HSE06 predicts that tetragonal B1 Li1 O4 Si1 [I$\bar{4}$] has a calculated E$_{gap}$ of 8.64 eV.
r2SCAN predicts that La3Ti2N5Cl2 [I4/mmm] has a calculated E$_{gap}$ of 1.48 eV.
HSE06 predicts that rhombohedral Cs1 Lu1 O2 [R$\bar{3}$m] has a calculated E$_{gap}$ of 3.77 eV.
PBE gives rock salt TiN a calculated E$_{gap}$ of 0.00 eV. As measured, it has a band gap of 0 eV (rock-salt (B1), a metal, no gap).
r2SCANh gives rhombohedral O1 Tl2 [R$\bar{3}$m] a calculated E$_{gap}$ of 1.18 eV.
DD-r2SCANH with spin-orbit coupling predicts that chalcopyrite LiGaTe$_{2}$ [I$\bar{4}$2d] has a calculated E$_{gap}$ of 2.60 eV. In experiments on it, the band gap is 2.31 eV (chalcopyrite).
HSEsol predicts that monoclinic Ga3 P1 Te3 [Cm] has a calculated E$_{gap}$ of 0.43 eV.
r2SCAN+rVV10 gives rhombohedral F4 H3 Na1 [R$\bar{3}$] a calculated E$_{gap}$ of 8.30 eV.
r2SCAN+U predicts that MgMoO3(SeO3) [P21] has a calculated E$_{gap}$ of 0.88 eV.
r2SCAN predicts that trigonal Co1 Ni1 Te2 [P$\bar{3}$m1] (non-spin-polarized) has a calculated E$_{gap}$ of 0.00 eV.
r2SCAN gives rhombohedral Li1 Lu1 O6 W1 Zn1 [R3] a calculated E$_{gap}$ of 3.46 eV.
r2SCAN predicts that tetragonal O6 Sr1 Ta2 [P4/mmm] has a calculated E$_{gap}$ of 2.56 eV. When O6 Sr1 Ta2 (orthorhombic, Pnma) is measured, the band gap is 4.4 eV.
HSE06 gives tetragonal LaOCl [P4/nmm] a calculated E$_{gap}$ of 5.61 eV.
r2SCAN gives rhombohedral Mg2 Mo1 O6 V1 [R3] a calculated E$_{gap}$ of 0.00 eV.
HSE06 gives monoclinic N5 Sc1 Ti3 [Cm] a calculated E$_{gap}$ of 2.06 eV.
HSEsol gives orthorhombic Ca1 K2 Mg1 P2 [Ibam] a calculated E$_{gap}$ of 2.26 eV.
HSE06 predicts that rhombohedral Ag1 Bi1 Te2 [R$\bar{3}$m] has a calculated E$_{gap}$ of 0.31 eV. Measurements on Ag1 Bi1 Te2 (rocksalt (B1), Fm-3m) find a band gap of 0.3 eV.
r2SCAN+U gives spodiosite-type Ca$_{2}$CrO$_{4}$Cl a calculated E$_{gap}$ of 0.55 eV.
PBE gives monoclinic F6 O2 Sr5 [Cm] (non-spin-polarized) a calculated E$_{gap}$ of 2.50 eV.
HSE06 gives rhombohedral O12 Sc6 Te1 [R$\bar{3}$] a calculated E$_{gap}$ of 5.41 eV.
r2SCAN gives monoclinic Hg2 Li4 Mg3 [C2/m] a calculated E$_{gap}$ of 0.00 eV.
HSE06 gives LiInSe2 [R-3m] a calculated E$_{gap}$ of 1.61 eV. Experiment gives LiInSe2 (Pna21) a band gap of 2.83 eV (300 K, UV-vis-NIR transmission).
HSE06 gives rhombohedral F6 Pd1 Sn1 [R$\bar{3}$] a calculated E$_{gap}$ of 4.10 eV.
HSE06 predicts that trigonal Cs2 F6 Fe1 Li1 [P$\bar{3}$m1] has a calculated E$_{gap}$ of 5.27 eV.
DD-r2SCANH with spin-orbit coupling gives monoclinic Lu1 O6 Sr2 Ta1 [P2$_{1}$/c] a calculated E$_{gap}$ of 6.40 eV.
HSE06 gives monoclinic Cu2 Na1 O4 Y1 [P2$_{1}$/m] a calculated E$_{gap}$ of 3.31 eV.
HSE06 predicts that monoclinic S2 Sn1 Sr1 [Cc] has a calculated E$_{gap}$ of 1.21 eV.
r2SCAN+rVV10 predicts that SrPtSb-type BaPtAs has a calculated E$_{gap}$ of 0.00 eV.
HSE06 predicts that monoclinic Be2 Pd1 Pt1 [P2$_{1}$] has a calculated E$_{gap}$ of 0.00 eV.
HSE06 gives cubic Br1 Hg1 I1 [P2$_{1}$3] a calculated E$_{gap}$ of 3.05 eV. In experiments on Br1 Hg1 I1 (alloy, Cmc21), the band gap is 2.7 eV (approximate absorption edge from UV-vis diffuse reflectance).
HSE06 gives hexagonal Al1 F4 Rb1 [P$\bar{6}$2m] a calculated E$_{gap}$ of 9.44 eV.
G0W0 with spin-orbit coupling predicts that CsNaHg2S3 [Pmm2] has a calculated E$_{gap}$ of 1.85 eV.